YScZr6Cu4 (space group I4mm); hybrid DFT (HSE06); density of states within about 0.4 eV of the Fermi energy 0.720 states/eV per atom
Na₂Rb₂SeTe (space group Imma); DFT (r2SCAN); calculated minimum vertical band gap 2.537 eV
NiPt₂Rh₃ (space group C2/m); MACE-MPA-0 (machine-learned potential); frequency of the lowest Γ-point optical mode (negative values denote imaginary frequencies) 91.89 cm⁻¹
Ni₂PdTa (space group P4/mmm); PET-OMat-S (machine-learned potential); E_f -0.2 eV per atom
AgGe2As3 (space group Imm2); DFT (LDA) (remark: doubtful: it includes the strain energy of another functional's geometry); E_f 0.1 eV per atom
CaFeOTe (space group Cmcm); DFT (r2SCAN); m_e* 1.37 mₑ
CuNi₂Pb (space group Fm3̄m); hybrid DFT (HSE06) (remark: without LO-TO splitting); top zone-centre optical mode 196 cm⁻¹
OSZr (space group P4/nmm), lattice fixed to that of UOS; DFT (PBEsol); calculated minimum vertical band gap 1.085 eV
Al₅Ga₃N₈ (space group C222); DFT (r2SCAN); m_e* 0.35 mₑ
Ag₂GeS₂Se₂Sr (space group P1), under biaxial strain of -3% in the (010) plane; DFT (PBEsol); volume per atom 23 Å^3/atom
NiAs-type BaO; hybrid DFT (HSE06) (remark: doubtful: two programs disagree under PBEsol); k (193 nm) 0.834
CoV (space group Pm3̄m); MS1; net magnetic moment μ 1.0 μ_B/atom
CoNbRu₃Ti₃ (space group Amm2); BEEF-vdW; density of states within about 0.2 eV of the Fermi energy 0.581 states/eV per atom; DOS spin polarization near E_F 33.51 %; maximum local spin moment 1.277 μ_B
C₃H₉ClGe (space group P2₁/m), under 4 GPa pressure; rVV10; m_h* (harmonic average over directions) 1.350 mₑ
PdTa₃ (space group Cmmm); hybrid DFT (HSE06); density of states within about 0.2 eV of the Fermi energy 0.795 states/eV per atom; mean magnitude of the group velocity on the Fermi surface 4.574 10⁵ m/s; G_VRH 46.68 GPa; VRH Young's modulus 130.3 GPa; Poisson's ratio from the Hill-averaged bulk and shear moduli 0.396; speed of sound (longitudinal, polycrystalline) 4.148 km/s
CNRuTi (space group R3m); DFT (r2SCAN); E_f -0.6 eV per atom
Ba₂MnO₃ (space group P3̄m1), under 8 GPa pressure; HLE17; net magnetic moment μ 0.8 μ_B/atom
AuBaGaZn₂ (space group I4mm); rev-vdW-DF2 (remark: doubtful: it includes the strain energy of another functional's geometry); E_f -0.5 eV per atom
PtS₄Zr (space group P2/m); rVV10; volume per atom 21 Å^3/atom
C₆H₁₂AgN₂O₈ (space group P1̄), under biaxial strain of +2.4% in the (001) plane; r2SCAN+D3(BJ); maximum distance from N to its first-shell neighbors 1.351 angstrom; strain along the (001) plane normal -2.788 %
IrRbS₂ (space group P3̄m1); DFT (PBEsol); m_e* 0.42 mₑ
HfSSe (space group P63mc); r2SCAN+rVV10; C13 8.67 GPa; C33 35.31 GPa; C44 7.46 GPa; Poisson's ratio from the Hill-averaged bulk and shear moduli 0.240
Sn6N6TeS2 (space group P-31m); AM05; volume per atom 16 Å^3/atom
CaCu₄MgSb₄Sr₂ (space group C2/m), under biaxial strain of -0.5% in the (001) plane; DFT (r2SCAN); cell parameter a 18.14 angstrom; cell length b 4.427 angstrom; unit cell dimension c 7.742 angstrom; calculated density 5.763 g cm⁻³; mean NN distance 2.777 angstrom; d_min(Mg–first shell) 2.996 angstrom
CdPb₅S₂Se₄ (space group P1), lattice fixed to that of CdHg₅S₂Se₄; hybrid DFT (HSE06); calculated band gap 0.8 eV
CuInSn₆ (space group R3̄), -3.6% [11̄00] uniaxial strain, lateral dimensions fixed; hybrid DFT (HSE06); calculated band gap 0.0 eV
S₄Se₂VZr₂ (space group P3m1), under 4 GPa pressure; rev-vdW-DF2; density of states within about 0.2 eV of the Fermi energy 0.414 states/eV per atom; DOS spin polarization near E_F -27.93 %; maximum local spin moment 0.738 μ_B
Ca₃HfO₈Sr₃ (space group C2/m), under uniaxial strain of -2% in the [001] direction; DFT (r2SCAN) (remark: doubtful); m_h* (harmonic average over directions) 1.203 mₑ
SbSc (space group P6₃/mmc), initial structure: wurtzite; HISS; K_0 56 GPa [expt.: SbSc (Fm-3m): bulk modulus = 58 GPa (powder, synchrotron X-ray diffraction under pressure)]
Ga₃HgIr₄ (space group P4/mmm); SCAN+rVV10; spectral reflectance at 589 nm 45.93 %; index of refraction at 589 nm 2.884; k (589 nm) 2.500; index of refraction at 193 nm 2.517; k (193 nm) 2.132
MnSe (space group P6₃/mmc); PET-OMat-S (machine-learned potential) (remark: not the ground state); G_VRH 27.77 GPa; VRH Young's modulus 61.94 GPa; C11 68.99 GPa; C12 15.97 GPa; C13 1.33 GPa; C33 67.47 GPa
Ba4SiGe3 (space group Cm), +1.6% uniaxial strain along [010]; DFT (r2SCAN); density of states within about 0.2 eV of the Fermi energy 0.273 states/eV per atom; E_strained − E_unstrained 1.384 meV per atom; tension-positive uniaxial stress 0.846 GPa